HfTaIn4 (space group P4/mmm) by DFT (PBEsol) => V/N 22 Å³/atom
aluminum nitride (space group P42/mnm), uniaxial strain ∥ [110]: -1.5% by r2SCAN meta-GGA => V/N 11 Å³/atom; vs experimental value: unstrained AlN (P63mc): volume = 10.43 Å³/atom (diffraction)
Ti2Cd (space group Fmmm) by DFT (PBEsol) => density of states within about 0.4 eV of the Fermi energy 0.768 states/eV per atom
Ti2TaIr (space group P42/mmc) by DFT (PBEsol) (remark: without LO-TO splitting) => highest optical phonon frequency at Γ 332 cm-1
In4GaP5 (space group I-4) by DFT (PBEsol) => electron effective mass m* 0.06 m0
Ca2HgCuP2 (space group P-6m2) by HSE06 hybrid DFT => density of states within about 0.2 eV of the Fermi energy 0.332 states/eV per atom, GH 25.18 GPa, Young's modulus (Voigt–Reuss–Hill average) 66.31 GPa, elastic tensor component C11 117.3 GPa, elastic tensor component C12 55.18 GPa, elastic tensor component C13 36.53 GPa
CoAgSn2 (space group P-3m1) by DFT (PBEsol) => enthalpy of formation 0.0 eV per atom
SrYRu2Si2 (space group P4mm), at the lattice parameters of LaYRu2Si2 by r2SCAN meta-GGA => average nearest-neighbor distance ⟨dNN⟩ 2.616 Å, average nearest-neighbor distance at the 10-coordinate Sr site 3.248 Å
Hg3Cd5S8 (space group R3m) by r2SCAN meta-GGA => electron effective mass m* 0.09 m0
Y2Ir6B (space group Fm-3m) by DFT (PBEsol) => Hill-averaged Poisson ratio 0.280, longitudinal wave velocity of the polycrystalline aggregate 5.024 km s⁻¹, polycrystalline transverse sound velocity 2.776 km s⁻¹, Debye characteristic temperature from elastic data 373.0 K
CsSnO6I (space group P312) by SevenNet-0 (machine-learned potential) => V/N 19 Å³/atom
Zr6CuP2 (space group P-62m) by rMS-RPBEl => density of states within about 0.2 eV of the Fermi energy 0.934 states/eV per atom
CoNiSn4 (space group P4/mmm) by DFT-LDA => computed energy band gap 0.0 eV
NaCl-type magnesium selenide, uniaxial strain ∥ [001]: +3.6% by r2SCAN meta-GGA => minimum optical phonon frequency ω_min at the Γ point (imaginary modes negative) 102.3 cm-1, average high-frequency dielectric constant 5.755, orientationally averaged refractive index in the long-wavelength limit 2.399, optical anisotropy Δn (ne − no) 0.024; vs experimental value: unstrained MgSe (rock salt, Fm-3m): refractive index = 2.44 (at 589 nm); unstrained MgSe (rock-salt, Fm-3m): electronic permittivity = 5.95
HfMoSe3Te (space group P3m1) by r2SCAN+rVV10 => enthalpy of formation -0.9 eV per atom
Sr2Cu3Ge (space group R-3m) by r2SCAN meta-GGA => bulk modulus 59 GPa